Q: What does DFT-r2SCAN give for breithauptite (NiSb) [P63/mmc]?
A: The cell volume per atom is 17.1 A^3/atom.
Measurements on NiSb (P63/mmc) find a volume of 17.28 Å³/atom (diffraction).

Task: estimate the Stillinger-Weber (force field) result for ZnTe [F-43m] (at 1 GPa).
Answer: cell volume per atom 27.9 A^3/atom
When ZnTe (F-43m) at ambient pressure is measured, the volume is 28.22 Å³/atom (diffraction).

Q: What does PET-OMAD-S (machine-learned potential) give for ordered YAs0.25P0.75 [Pm-3m, cubic]?
A: The cell volume per atom is 22.5 A^3/atom.

Q: What does DFT-PBEsol give for ZrMoNb2N4 [P-6m2]?
A: The cell volume per atom is 10.6 A^3/atom.

Q: What does DFT-PBEsol give for Li3Ga2 [R-3m, rhombohedral]?
A: The cell volume per atom is 14.6 A^3/atom.
Experiment gives it a volume of 15.30 Å³/atom (diffraction).

Task: estimate the DFT-r2SCAN result for CsCl-type LaCd [Pm-3m, cubic].
Answer: cell volume per atom 30.4 A^3/atom
Measurements on it find a volume of 29.89 Å³/atom (diffraction).

Task: estimate the PET-OMAD-S (machine-learned potential) result for A-type yttrium(III) oxide [P-3m1, trigonal].
Answer: cell volume per atom 13.2 A^3/atom
Experimentally, Y2O3 (Ia-3) has a volume of 14.90 Å³/atom (295 K, diffraction).

Q: What does DFT-PBE give for CaF2-type nickel disilicide?
A: The cell volume per atom is 13.5 A^3/atom.
Measurements on NiSi2 (Fm-3m) find a volume of 13.17 Å³/atom (diffraction).

Q: What does PET-OMAD-S (machine-learned potential) give for wurtzite magnesium selenide?
A: The cell volume per atom is 26.1 A^3/atom.

Q: What does MACE-MPA-0 (machine-learned potential) give for Sr2YTaO6 [I4/m]?
A: The cell volume per atom is 14.6 A^3/atom.
As measured, Sr2YTaO6 (P21/c) has a volume of 14.04 Å³/atom (293 K, diffraction).

Q: What does DFT-r2SCAN give for AlB2-type lutetium diboride?
A: The cell volume per atom is 11.1 A^3/atom.
Experimentally, it has a volume of 11.26 Å³/atom (diffraction).

Task: estimate the DFT-PBE result for AlBNP [P3m1, trigonal] (+1% [11-20] uniaxial strain).
Answer: cell volume per atom 11.7 A^3/atom

Task: estimate the DFT-PBEsol result for ordered Mg0.5Zn0.5Te [P3m1, trigonal].
Answer: cell volume per atom 30.6 A^3/atom

Q: What does DFT-PBEsol give for double perovskite Cs2AgAsBr6?
A: The cell volume per atom is 31.5 A^3/atom.

Q: What does DFT-PBEsol give for LiAg [P4/mmm, tetragonal] (3/3 superlattice)?
A: The cell volume per atom is 16.7 A^3/atom.
As measured, LiAg (Pm-3m) has a volume of 15.90 Å³/atom (diffraction).

Task: estimate the SevenNet-0 (machine-learned potential) result for WMo2 [P-3m1].
Answer: cell volume per atom 16.1 A^3/atom

Q: What does DFT-PBE give for Y2B [R-3m, rhombohedral]?
A: The cell volume per atom is 25.4 A^3/atom.

Task: estimate the DFT-r2SCAN result for MoTiC2 [P-3m1, trigonal].
Answer: cell volume per atom 10.7 A^3/atom

Task: estimate the DFT-PBEsol result for B2 RhAl [Pm-3m].
Answer: cell volume per atom 13.1 A^3/atom

Task: estimate the DFT-PBEsol result for NbZrRuC [P-6m2, hexagonal].
Answer: cell volume per atom 14.3 A^3/atom

Task: estimate the PET-OMat-S (machine-learned potential) result for ScInN2 [P4/mmm] (at 6 GPa).
Answer: cell volume per atom 11.9 A^3/atom

Task: estimate the vdW-DF-cx result for GeCoSi [F-43m, cubic].
Answer: cell volume per atom 13.9 A^3/atom

Task: estimate the DFT (LDA) result for rocksalt strontium monotelluride [Fm-3m, cubic].
Answer: cell volume per atom 34.7 A^3/atom

Q: What does optB86b-vdW give for NaNCO [R3m, rhombohedral]?
A: The cell volume per atom is 13.9 A^3/atom.
Experimentally, it has a volume of 13.93 Å³/atom (diffraction).

Task: estimate the SevenNet-l3i5 (machine-learned potential) result for L12 YPt3.
Answer: cell volume per atom 17.6 A^3/atom
In the lab, YPt3 (Pm-3m) shows a volume of 16.84 Å³/atom (diffraction).

Task: estimate the DFT-PBE result for indium(III) antimonide-I.
Answer: cell volume per atom 37.0 A^3/atom
Measurements on it find a volume of 34.12 Å³/atom (diffraction).

Task: estimate the PET-MAD-S 1.6 (machine-learned potential) result for WTaC2 [Pmm2, orthorhombic].
Answer: cell volume per atom 11.0 A^3/atom

Task: estimate the PET-OMat-S+D3(BJ) (machine-learned potential) result for sphalerite-type cadmium(II) telluride (under biaxial strain of +1.5% in the (001) plane).
Answer: cell volume per atom 35.0 A^3/atom
In experiments on unstrained CdTe (F-43m), the volume is 34.01 Å³/atom (diffraction).

Task: estimate the DFT-PBEsol result for Al (aluminium) [Fm-3m, cubic] (at 2.5 GPa).
Answer: cell volume per atom 15.7 A^3/atom
Experimentally, Al (Fm-3m) at ambient pressure has a volume of 16.60 Å³/atom (diffraction).

Task: estimate the PET-OMat-S (machine-learned potential) result for NaCl-type barium monoselenide (at 1 GPa).
Answer: cell volume per atom 36.4 A^3/atom
Experiment gives BaSe (Fm-3m) at ambient pressure a volume of 35.94 Å³/atom (diffraction).

Task: estimate the DFT-r2SCAN result for NaIn2 [P63/mmc].
Answer: cell volume per atom 26.4 A^3/atom

Q: What does PET-OMAD-S (machine-learned potential) give for RhCu [P3m1, trigonal]?
A: The cell volume per atom is 12.6 A^3/atom.